HSE run on CdZn₃Se₄ in #160, biaxial ε∥ = -1.2%, (112̄0) plane finished: calculated E_gap = 1.88 eV; vs observed: CdZn3Se4 (alloy, F-43m): band gap = 2.46 eV (film, 15 K, photoluminescence)
mTASK run on LiZrIrGe in #216 finished: electron effective mass m* = 0.44 m_0
GGA-PBEsol run on Sc₆O in #162 finished: lowest zone-center optical phonon frequency (negative if imaginary) = 152.7 cm-1, phonon-limited basal-plane resistivity at 300 K = 98.78 μΩ cm, phonon-limited resistivity along the c axis at 300 K = 30.14 μΩ cm, λe-ph = 0.442, electron mean free path λ (300 K) = 2.191 nm
SG4 run on rhombohedral LaAlO3 in R-3c, -4.5% biaxial strain in the (0001) plane (remark: without LO-TO splitting) finished: highest Γ-point phonon frequency = 791 cm-1
HSE run on V5Au in Cmmm finished: formation energy = -0.06 eV atom⁻¹
GGA-PBEsol run on BaAg₂GaS₄ in #121 finished: formation energy = -0.85 eV atom⁻¹
GGA-PBEsol run on PdGe in #129 finished: ρ0λ within the basal plane = 18.72 10⁻¹⁶ Ω m², ρ0 × λ (∥ c) = 14.61 10⁻¹⁶ Ω m²
PET-MAD-S 1.6+D3(BJ) (machine-learned potential) run on Sr₄Cl₃FAt₄ in #121 finished: elastic stiffness coefficient c44 = 14.42 GPa, Poisson's ratio νH in the Hill approximation = 0.323
PET-MAD-S 1.6 (machine-learned potential) run on CsBa₂O₆At in #148, with the lattice vectors of RbBa₂O₆At (remark: without LO-TO splitting) finished: highest Γ-point phonon frequency = 657 cm-1
r²SCAN+D4 run on Mg₄ZnSe₅ in #160 finished: orientationally averaged effective hole mass (harmonic average) = 0.531 m_0
optB86b-vdW run on Pt₂CoAl in #123 finished: magnetic moment per atom = 0.44 μB/atom
r²SCAN run on Rb₂TeO₂F₄ in #12 finished: one-third of the trace of the high-frequency dielectric tensor = 2.325, n_avg (long-wavelength limit, mean over directions) = 1.525